DFT results

optB88-vdW run on wolframite InTaO4 finished: calculated largest energy gap near the Fermi level = 3.581 eV, calculated E_LUMO − E_HOMO = 3.581 eV
PBEsol run on Rb2KCu3As2 (R-3m), neutral Rb interstitial (Rb_{i}), supercell of 32 atoms finished: calculated largest energy gap near the Fermi level = 1.142 eV, calculated E_LUMO − E_HOMO = 0.000 eV
HSE06 run on geikielite (MgTiO3) (R-3), Co substituting for Ti, 1 in 8 finished: calculated largest energy gap near the Fermi level = 2.560 eV, calculated E_LUMO − E_HOMO = 2.560 eV, total spin moment m_s of the cell = 5 Bohr magnetons, largest atomic spin magnetic moment = 3.324 Bohr magnetons; vs observed: undoped MgTiO3 (geikielite, R-3): band gap = 3.7 eV
DD-RSH-CAM run on beta1-K2ThF6 finished: calculated largest energy gap near the Fermi level = 13.06 eV, calculated E_LUMO − E_HOMO = 13.06 eV
HSE06 run on B4P2AsSb (Cm), As-site Sn (Sn_{As}), 1 in every 4 substituted finished: calculated largest energy gap near the Fermi level = 1.058 eV, calculated E_LUMO − E_HOMO = 0.000 eV
DD-r2SCANH run on Zn4P6N12Se (I-43m), As substituting for N, 1 in 24 finished: calculated largest energy gap near the Fermi level = 5.130 eV, calculated E_LUMO − E_HOMO = 5.130 eV
sX-LDA run on coesite (SiO2) (C2/c) finished: calculated largest energy gap near the Fermi level = 7.357 eV, calculated E_LUMO − E_HOMO = 7.357 eV; vs observed: SiO2 (quartz, P3121): band gap = 9.0 eV (approximate)
evGW0@r2SCAN run on CuAu-type CuInS2 finished: calculated largest energy gap near the Fermi level = 0.204 eV, calculated E_LUMO − E_HOMO = 0.204 eV; vs observed: CuInS2 (chalcopyrite, I-42d): band gap = 1.5 eV (298 K)
PBEsol run on Hf2CN4 (P-3m1), Hf-site Bi (Bi_{Hf}), 1 in every 8 substituted finished: calculated largest energy gap near the Fermi level = 2.188 eV, calculated E_LUMO − E_HOMO = 0.000 eV
HSE06 run on ordered In0.625Ga0.375As (P3m1), Ga-site Cd (Cd_{Ga}), 1 in every 6 substituted finished: calculated largest energy gap near the Fermi level = 0.286 eV, calculated E_LUMO − E_HOMO = 0.000 eV
DD-r2SCANH run on TaVO5 (Pnma) finished: calculated largest energy gap near the Fermi level = 4.137 eV, calculated E_LUMO − E_HOMO = 4.137 eV
PBEsol run on CuAlCl4 (I-4) finished: calculated largest energy gap near the Fermi level = 2.777 eV, calculated E_LUMO − E_HOMO = 2.777 eV; vs observed: CuAlCl4 (P-42c): optical gap = 4.39 eV (powder, diffuse reflectance)
r2SCAN50 run on LiCdPSe4 (I-4) finished: calculated largest energy gap near the Fermi level = 5.283 eV, calculated E_LUMO − E_HOMO = 5.283 eV
revPBE0 run on NaTaN2 (I-42d), neutral Ta interstitial (Ta_{i}), supercell of 32 atoms finished: calculated largest energy gap near the Fermi level = 1.436 eV, calculated E_LUMO − E_HOMO = 1.010 eV, total spin moment m_s of the cell = 1 Bohr magnetons, largest atomic spin magnetic moment = 0.134 Bohr magnetons
r2SCAN+D4 run on Ag3Ga2AlSe6 (I-4), Ga-site Hg (Hg_{Ga}) (site 2 of 3), 1 in every 4 substituted finished: calculated largest energy gap near the Fermi level = 1.020 eV, calculated E_LUMO − E_HOMO = 0.000 eV
HSE06 run on Cd2SnO4 (Pbam), Cd-site Hf (Hf_{Cd}), 1 in every 8 substituted finished: calculated largest energy gap near the Fermi level = 1.579 eV, calculated E_LUMO − E_HOMO = 0.000 eV
HSE06 run on CsRbPdS2 (Imm2), neutral Li in an interstitial position (Li_{i}), supercell of 35 atoms finished: calculated largest energy gap near the Fermi level = 2.122 eV, calculated E_LUMO − E_HOMO = 0.000 eV
PBEsol+D3(BJ) run on InAsS3, neutral vacant S site (Va_{S}) (next to 1 As and 2 In) in a sheet, supercell of 20 atoms finished: calculated largest energy gap near the Fermi level = 0.867 eV, calculated E_LUMO − E_HOMO = 0.867 eV
HSE06 run on Ga2SSeTe (Cm), Se-site Bi (Bi_{Se}), 1 in every 6 substituted finished: calculated largest energy gap near the Fermi level = 1.162 eV, calculated E_LUMO − E_HOMO = 0.000 eV
r2SCAN+D3(BJ)-ATM run on AcSCl (F-43m), I substituting for Cl, 1 in 16 finished: calculated largest energy gap near the Fermi level = 3.675 eV, calculated E_LUMO − E_HOMO = 3.675 eV
SCAN0 run on NaCaClBr2 (Cmcm), Br-site Se (Se_{Br}), 1 in every 12 substituted (remark: doubtful) finished: calculated largest energy gap near the Fermi level = 3.406 eV
HSE06+D3(BJ) run on ordered ScSBr0.5I0.5 (Pmm2), Br-site Cl (Cl_{Br}), 1 in every 4 substituted finished: calculated largest energy gap near the Fermi level = 2.690 eV, calculated E_LUMO − E_HOMO = 2.690 eV
WC run on MgCd5HgTe7 (P1), Te-site I (I_{Te}) (site 5 of 7), 1 in every 14 substituted finished: calculated largest energy gap near the Fermi level = 0.583 eV, calculated E_LUMO − E_HOMO = 0.000 eV
HSE06 run on K2NaFeO3 (Cmme), O-site S (S_{O}) (next to 1 Fe), 1 in every 12 substituted finished: calculated largest energy gap near the Fermi level = 3.869 eV, calculated E_LUMO − E_HOMO = 3.869 eV, total spin moment m_s of the cell = 0.000 Bohr magnetons, largest atomic spin magnetic moment = 3.871 Bohr magnetons